Computed values

At the DFT-LDA level, C<sub>2</sub>Ge<sub>2</sub>Si<sub>3</sub> (R3m, no. 160) (external pressure of 1.5 GPa) shows a D(E) averaged from about 0.4 eV below to about 0.4 eV above E<sub>F</sub> of 0.150 states/eV per atom.
At the HSE06 hybrid DFT level, ordered InAs<sub>0.5</sub>Sb<sub>0.5</sub> (P4/nmm, no. 129) (input structure: Pmmn, No. 59) shows a calculated E<sub>gap</sub> of 0.00 eV. In experiments on InAs0.5Sb0.5 (alloy, zinc blende, F-43m), the band gap is 0.11 eV (film, 5 K, magneto-infrared transmission).
According to optPBE-vdW, As<sub>2</sub>Hf<sub>3</sub>Sb<sub>2</sub>Zr (P-3m1, no. 164) (20% unlike-species pairs, P-3m1 ordering) (remark: doubtful: it includes the strain energy of another functional's geometry) has an energy difference ΔE with respect to the P3m1 ordered configuration of 0.017 meV per atom.
According to r2SCAN meta-GGA, Ge<sub>2</sub>Ta<sub>2</sub>W (P4/mbm, no. 127) (+3% (001) biaxial strain) has a unit cell dimension a of 6.885 Å, a length of lattice vector c of 3.477 Å, a crystal density of 13.92 g/cc, an average nearest-neighbour interatomic distance of 2.627 Å, a smallest first-neighbour distance of tungsten of 2.667 Å and a longest center-to-vertex distance in the W coordination polyhedron of 2.667 Å.
At the r2SCAN meta-GGA level, F<sub>6</sub>HfNb (Fm-3m, no. 225) shows a crystal density of 4.508 g/cc and a unit cell dimension a of 8.281 Å.
According to OFR2, P<sub>2</sub>Se (P-3m1, no. 164) (remark: doubtful: it includes the strain energy of another functional's geometry) has a ΔH<sub>f</sub> of 0.07 eV per atom.
At the DFT (PBEsol) level, FePtNi3 (Cmcm) shows a calculated E<sub>gap</sub> of 0.00 eV.
According to r2SCAN meta-GGA, Hf2MoSe3Te3 (P3m1) has a D(E) averaged from about 0.2 eV below to about 0.2 eV above E<sub>F</sub> of 0.290 states/eV per atom.